Calculations on Fe₃Si in No. 223 with r²SCAN yield a maximum atomic magnetic moment μ_max of 2.64 μB, a μ_0M_s of 1.91 T, a magnitude of the spin polarisation of the Fermi-level density of states of 12 % and a FM stabilisation energy against the most favourable competing order of 175 meV per magnetic atom. In the lab, Fe3Si (DO3 ordered, Fm-3m) shows an ordered moment of 1.35 μB (for Fe, polarized neutron diffraction). In the lab, Fe3Si (Fm-3m) shows a saturation magnetisation of 1.24 T. Calculations on Cu2ZnGeTeS3 in Cm with r²SCAN+rVV10 yield a calculated energy band gap of 0.46 eV. Calculations on La₂SnO in No. 129 with Boltzmann equation in r²SCAN yield a coherence fraction κ_C/(κ_P + κ_C) at 300 K from r2SCAN BTE calculations of 2.00 % and a r2SCAN Boltzmann-equation mean phonon linewidth relative to frequency at 300 K of 1.30 %. Calculations on ZnInGaO₄ in No. 160 with r²SCAN yield a lattice thermal conductivity along the most conductive direction at 300 K (BTE, r2SCAN) of 25.22 W/(m·K). Calculations on La₄BiSe₃ in No. 166 with r²SCAN yield a phonon-limited resistivity along the most conductive direction at 300 K of 35.91 uOhm cm, a resistivity anisotropy ρ_max/ρ_min of 1.73, a phonon-limited resistivity at 77 K from the Ziman formula (r2SCAN) of 8.44 uOhm cm, a phonon-limited (1/ρ)(dρ/dT) at T = 300 K from r2SCAN of 0.346 % per K, a r2SCAN Drude scattering time τ at 300 K of 9.6 fs and a Drude plasma frequency calculated with r2SCAN of 3.49 eV. Calculations on SrLaFeSnO₆ in No. 7 with r²SCAN+U yield a mean free path at which the normalized cumulative κ_ph reaches 0.5 at 300 K in r²SCAN+U BTE calculations of 73.0 nm and a 4-phonon to total scattering rate ratio τ_4ph⁻¹/τ_tot⁻¹ for heat-carrying modes (phonon BTE, r2SCAN+U, 300 K) of 6.5 %. Calculations on Zn₂NCl in No. 33 with r²SCAN, harmonic yield a lowest zone-center optical phonon frequency from r2SCAN (imaginary modes shown as negative) of -9 cm⁻¹, a r2SCAN maximum zone-center phonon frequency without the nonanalytic correction of 726 cm⁻¹, a r2SCAN minimum phonon frequency ω_min over cell-doubling modes (< 0 if imaginary) of 15 cm⁻¹ and a max. phonon freq. (r2SCAN) of 765 cm⁻¹. Calculations on Mg₄VO₅ in No. 12 (temperature: 300, mass of: V, mass: 24.3) with Boltzmann equation in r²SCAN+U, with V's mass set to 24.3 yield an average phonon linewidth-to-frequency ratio at 300 K from the r2SCAN+U Boltzmann transport equation with the mass of one element modified of 0.61 %, a coherence fraction κ_C/κ_L at 300 K (r2SCAN+U, BTE, one element's mass changed) of 2.13 %, a relative contribution of four-phonon processes to the scattering of heat-carrying modes at 300 K, from the r²SCAN+U Boltzmann transport equation with the atomic mass of one element modified of 8.7 % and a mean free path Λ_50 at which the normalised cumulative κ_lat reaches 0.5 (r²SCAN+U BTE, one element's mass modified, T = 300 K) of 39.1 nm. Calculations on Na₂Ca₂Si₅O₁₃ in No. 2 with DD-r²SCANH yield a smallest vertical gap relative to the band gap E_g, both from DD-r2SCANH of 0.00 eV. Calculations on LaPt3Si in P4mm with GGA-PBEsol yield an electron-phonon-coupling-weighted log-average phonon energy of 12.1 meV, a λ_L (clean limit) of 56 nm, an intrinsic coherence length ξ_0 of 371 nm, a spread of SC gap Δ(k) over the FS of 31 % and an electron–phonon coupling constant times mean square phonon energy of 158 meV². Calculations on Sn₃WO₆ in No. 148 with DD-RSH-CAM with spin-orbit coupling yield a calculated minimum direct energy gap less the fundamental gap with the dielectric-dependent range-separated hybrid DD-RSH-CAM of 0.32 eV. Calculations on Ti₂Al₄C₅ in No. 166 with r²SCAN yield a formation energy from the elements of -0.42 eV per atom. With r²SCAN+rVV10, we obtain for lautite (CuAsS) (remark: only rough, in a semimetal) an intermediate-to-maximum principal plasma frequency ratio of 0.55. With r²SCAN, we obtain for Nb2B3 in Cmcm a formation energy from the elements of -0.82 eV per atom. With r²SCAN, we obtain for Y4Ga2O in P21/m a bulk modulus K of 62 GPa. Calculations on Zn₃Cr₃O₈ in No. 166 with r²SCAN+U yield a bulk modulus K of 193 GPa.